When BeMg4S5 (space group R3m) is calculated with r²SCAN, the electron effective mass m* is 0.43 m_0.
We ran SCAN+rVV10 on IrCu4Al5 (space group C2/m) (remark: doubtful: it includes the strain energy of another functional's geometry) and found that its formation enthalpy is -0.5 eV atom⁻¹.
We ran r²SCAN on LuIrAl (space group P$\bar{6}$2m) (-3.6% biaxial strain in the (0001) plane) and found that its volume per atom is 18 Å³ per atom.
We ran SevenNet-l3i5 (machine-learned potential) on BaTa$_2$As$_2$O$_{11}$ (space group R$\bar{3}$m) (+4.5% shear strain between [1-100] and [11-20]) and found that its total energy per atom referenced to zero strain is 5.152 meV atom⁻¹ and its shear stress τ is 2.258 GPa.
When CoPt$_2$ (space group I4$_1$/amd) (spins alternating (110) planes) is calculated with r²SCAN, the magnetic moment per atom is 0.0 μ_B/atom.
When Mn4AlC2As (space group P-6m2) (spins ferromagnetic) is calculated with HSE06, the magnetic moment per atom is 1.5 μ_B/atom.
When Fe3GeO4 (space group I-42m) is calculated with GGA-PBEsol (remark: not the ground state), the electronic DOS in a window of about ±0.2 eV centered on the Fermi energy is 0.702 states/eV per atom, the spin polarisation near the Fermi level is -99.54 % and the maximum local spin moment is 3.389 μB.
When PbS (space group Amm2) is calculated with mBJ, the calculated E$_g$ (direct) is 1.348 eV. When PbS (rocksalt, Fm-3m) is measured, the smallest direct gap is 0.41 eV (300 K, direct).
When Sr2Ag2PSb (space group P-6m2) is calculated with r²SCAN, the formation enthalpy is -0.8 eV atom⁻¹.
We ran MACE-MPA-0 (machine-learned potential) on CrRhPtPd (space group P4mm) (-3% biaxial strain in the (100) plane) and found that its total energy per atom referenced to zero strain is 36.71 meV atom⁻¹ and its mean biaxial stress (tension positive) is -13.78 GPa.
We ran r²SCAN on SrZnSi$_2$O$_6$ (space group R$\bar{3}$) and found that its formation enthalpy is -2.7 eV atom⁻¹.
When Sc$_6$MnZnN$_2$ (space group R32) is calculated with AM05 (remark: doubtful: it includes the strain energy of another functional's geometry), the formation enthalpy is -0.9 eV atom⁻¹.
We ran r²SCAN on La$_3$Cu$_2$Sn$_4$ (space group C2/m) (+2% biaxial strain in the (100) plane, other dimensions held) and found that its electronic DOS in a window of about ±0.2 eV centered on the Fermi energy is 0.429 states/eV per atom, its total energy per atom referenced to zero strain is 11.80 meV atom⁻¹ and its mean biaxial stress (tension positive) is 3.338 GPa.
We ran LDA on thortveitite-type In2Ge2O7 (space group C2/m) and found that its volume per atom is 13 Å³ per atom. Experiment gives it a volume of 12.73 Å³/atom (300 K, diffraction).
When La2FeRhGe4 (space group Amm2) (-0.75% biaxial strain in the (010) plane) is calculated with GGA-PBEsol, the total energy per atom referenced to zero strain is 1.358 meV atom⁻¹ and the mean biaxial stress (tension positive) is -1.384 GPa.
We ran r²SCAN on Pt$_5$CuP (space group P4/mmm) (+1.5% biaxial strain in the (001) plane, other dimensions held) (remark: doubtful) and found that its total energy per atom referenced to zero strain is 10.55 meV atom⁻¹.